First-principles data

rSCAN predicts that cubic NiAl₇ (space group Fm3̄m) (at the lattice parameters of TiAl₇) has a net spin moment of 0.00 μB/atom.

HSE06 predicts that NaCdIrH6 (space group F-43m) (at 2.5 GPa) has a mean atomic volume of 9.0 A^3/atom.

SevenNet-0 (machine-learned potential) predicts that rhombohedral PdAu₂Sn₄ (space group R3̄m) (remark: doubtful: it relaxed to a cell whose proportions differ from the given one's by over 8%) has a frequency of the lowest Γ-point optical mode (negative values denote imaginary frequencies) of 28.54 cm^-1.

HSE06 predicts that YNiSi (space group P63/mmc) has a calculated energy gap of 0.00 eV.

In the lab, MnAu2 (I4/mmm) shows a saturation moment per atom of 1.16 μB (in a saturating field, field-induced ferromagnetic state, above 20 kOe). r2SCAN+rVV10 predicts that tetragonal MnAu₂ (space group I4/mmm) has a net spin moment of 1.40 μB/atom.

r2SCAN+D3(BJ)-ATM gives monoclinic AgGaSe₂O₈ (space group C2/m) a formation energy per atom of -0.92 eV/atom.

PET-MAD-S 1.6 (machine-learned potential) predicts that monoclinic MgCdTeS (space group Pm) ([001], [010] shear strain component = +3.6%) has a strain energy of 1.168 meV atom⁻¹ and a σ_shear of 0.376 GPa.

PET-OMAD-S (machine-learned potential) predicts that rhombohedral Zn₃In₂O₆ (space group R3m) has a mean atomic volume of 12.7 A^3/atom.

PET-OMAD-S (machine-learned potential) predicts that rhombohedral Rb₂K₂BeAsP (space group R3m) has a formation energy per atom of -0.36 eV/atom.

r2SCAN gives La6As2SbBi3 (space group C2/m) (at 6 GPa) a N(E) within ~0.4 eV of EF of 0.159 states/eV per atom.

PBEsol gives NiAg2Sn2 (space group P-6m2) (on the lattice of NiCu2Sn2) a frequency of the lowest Γ-point optical mode (negative values denote imaginary frequencies) of 96.29 cm^-1.

In the lab, MoGe2 (Pnma) shows a volume of 15.65 Å³/atom (diffraction). PBEsol predicts that hexagonal molybdenum digermanide (space group P6₂22) has a mean atomic volume of 14.8 A^3/atom.

HSE06 gives D022 Pd₃In (biaxially strained by +2% in the (110) plane) a calculated energy gap of 0.00 eV.

PBEsol predicts that K3Al2GaSb3H3 (space group Cm) has an electron effective mass m* of 0.30 m_0.

PBEsol predicts that tetragonal Sc₃Mn₂Zn (space group P4/mmm) has a calculated energy gap of 0.00 eV.

HSEsol predicts that orthorhombic BaSbAs (space group Amm2) has a B0 of 40 GPa.

HSE06 gives rhombohedral CsMgZnBO₃Br₂ (space group R3) a calculated energy gap of 5.50 eV.

HSE06 predicts that monoclinic Zn₂SnGeN₄ (space group Pc) has a mean atomic volume of 12.4 A^3/atom.

mBJ gives monoclinic InGeS₃ (space group C2/m) (biaxially strained by -3% in the (001) plane) a calculated energy gap of 1.89 eV.

r2SCAN predicts that orthorhombic NbMo (space group Cmmm) has a B0 of 225 GPa.

r2SCAN predicts that orthorhombic Ba₂Ag₃P (space group Pmm2) has a N(E) within ~0.2 eV of EF of 0.406 states/eV per atom, an orientationally averaged unscreened plasma frequency of 3.185 eV and a directionally averaged resistivity–mean free path product of 25.93 10⁻¹⁶ Ω m².

PBEsol predicts that orthorhombic Mg₂ZnCdPt₂O₈ (space group Imm2) (uniaxially strained by -0.5% along [010]) (remark: doubtful) has a static dielectric constant κ of 10.3.

HSE12s predicts that rhombohedral GeSbSe₃ (space group R3̄) has a calculated energy gap of 0.60 eV.

r2SCAN predicts that Zn6Se5S (space group P31m) has a static dielectric constant κ of 9.1.